Computed values

cubic intermetallic LiRuNiGa in F-43m, #216
functional: DFT (r2SCAN)
bulk modulus: 160 GPa

Li6PO5I in F-43m, +1% biaxial strain in the (001) plane
functional: hybrid DFT (HSE06)
volume: 11.6 Å³ per atom

monoclinic intermetallic Fe3Co2Ni7 in C2, #5, biaxial ε∥ = +2%, (001) plane
functional: MEAM (force field)
volume: 11.5 Å³ per atom

Rb2SrCdBi2 in P-4m2
functional: vdW-DF3-opt2
volume: 39.9 Å³ per atom

monoclinic ordered GaP0.6As0.4 in C2, #5
functional: rSCAN
calculated band gap: 1.77 eV
lab value: GaP0.6As0.4 (alloy, F-43m): band gap 2.1 eV (300 K)

triclinic C4H5IN2O in P-1, #2, biaxial ε∥ = -4.5%, (010) plane
functional: r²SCAN+D3(BJ)
remark: doubtful
mean electron mass: 1.47 electron masses

tetragonal calcium squarate in I41/amd, #141
functional: SCAN
remark: doubtful: it includes the strain energy of another functional's geometry
energy of formation: -1.30 eV per atom

cubic intermetallic NbRu2Mg in Fm-3m, #225
functional: hybrid DFT (HSE06)
energy of formation: -0.43 eV per atom

CaRuAs in P4/nmm
functional: optB88-vdW+U
density of states within about 0.2 eV of the Fermi level: 0.791 states/eV per atom

A15 Zr3Au in Pm-3n, #223, biaxial ε∥ = -2%, (110) plane
functional: DFT (PBEsol)
density of states within about 0.2 eV of the Fermi level: 1.056 states/eV per atom
energy relative to the unstrained cell: 10.61 meV/atom
mean in-plane stress, positive in tension: -4.476 GPa

Ca2Zn7Al in P-4m2, on the lattice of Sr2Zn7Al
functional: DFT (PBEsol)
density of states within about 0.2 eV of the Fermi level: 0.460 states/eV per atom

orthorhombic CH3Cl3Sn in Pnma, #62, under 3 GPa
functional: vdW-DF-cx
remark: doubtful
hole mass (harmonic mean over directions): 1.371 m_e